First-principles data

With DFT-r2SCAN, we obtain for ZrCuSn [P6_3mc] (remark: metallic, and in good metals electrons carry most of the heat) an electron thermal conductivity k_e at 300 K (WF law) of 16 W/(m·K), a K/G of 1.67, a P-wave velocity V_P of 4.99 km s⁻¹, a shear sound velocity of 2.88 km s⁻¹, a Debye-averaged speed of sound of 3.20 km s⁻¹, a Θ_D of 358 K and a minimum lattice thermal conductivity of 0.85 W/(m·K).
Calculations on Ca3Ni3Si2 [Pnma] with DFT-r2SCAN yield an average volume per atom of 20.4 Å3/atom. As measured, it has a volume of 20.84 Å³/atom (diffraction).